First-principles data

SrC2 (space group No. 12) by hybrid DFT (HSE06) -> calculated band gap 3.68 eV
AgCuAl2O4 (space group No. 187) by DFT (r2SCAN) -> compression modulus 181 GPa
Fe3Al (space group No. 223) by DFT (r2SCAN) -> volume 12.3 Å³/atom
layered LiCrO2 (space group No. 166) by r2SCAN+U -> volume 8.7 Å³/atom; vs measured: volume = 8.76 Å³/atom (diffraction)
Au2RuSe3 (space group No. 4) by r2SCAN+rVV10 -> formation energy per atom -0.10 eV atom⁻¹
Fe2SiO5 (space group No. 141) by r2SCAN+U -> highest magnetic moment on any atom 4.02 μ_B, net magnetization 0.00 T, E(lowest non-FM order) − E(FM) -79 meV per magnetic atom
Fe3AlN4 (space group P-43m) by DFT (r2SCAN) -> volume 10.9 Å³/atom
CaFeScO4 (space group No. 14) by r2SCAN+U -> density ρ 4.33 g/cc, energy above the lowest-energy combination of other phases 14 meV atom⁻¹
Cd2TaN3 (space group No. 36) by B3LYP -> formation energy per atom -0.36 eV atom⁻¹
Ir4As3 (space group No. 62) by DFT (r2SCAN) -> volume 16.0 Å³/atom
Ba3Zn3N4 (space group P1), no spin by DFT (r2SCAN) -> volume 21.4 Å³/atom
Sc3ZrN (space group No. 194) by DFT (r2SCAN) -> density ρ 4.11 g/cc, energy above the lowest-energy combination of other phases 75 meV atom⁻¹, energy of cohesion 5.32 eV atom⁻¹, total density of states (TDOS) at E_F 0.57 per eV per atom
TaOsC (space group P3) by DFT (r2SCAN) -> volume 12.2 Å³/atom
LaMoO3 (space group No. 62) by r2SCAN+U -> density ρ 6.98 g/cc, energy above the lowest-energy combination of other phases -72 meV atom⁻¹
BaSn2AsN (space group No. 12) by DFT (r2SCAN) -> formation energy per atom -0.36 eV atom⁻¹
MnIrB (space group No. 62) by DFT (r2SCAN) -> volume 11.6 Å³/atom
AlSi6 (space group No. 25), ISPIN = 1 by DFT (r2SCAN) -> formation energy per atom 0.04 eV atom⁻¹
WMo2B2 (space group No. 65) by DFT (r2SCAN) -> volume 11.4 Å³/atom
Sr3Sc2O6 (space group No. 167) by hybrid DFT (HSE06) -> formation energy per atom -3.19 eV atom⁻¹
NaTi(HF2)F4 (space group No. 2) by GW (G₀W₀@r2SCAN) -> calculated band gap 9.29 eV
Sr5ZnSb4 (space group No. 146), ISPIN = 1 by DFT (r2SCAN) -> density ρ 4.92 g/cc, energy of cohesion 3.19 eV atom⁻¹
AlSi3C3N (space group No. 156) by DFT (r2SCAN) -> energy above the lowest-energy combination of other phases 27 meV atom⁻¹
Ru3O4 (space group No. 227) by DFT (r2SCAN) -> formation energy per atom -0.59 eV atom⁻¹
Pt3InAs5 (space group No. 147) by r2SCAN+rVV10 -> volume 18.8 Å³/atom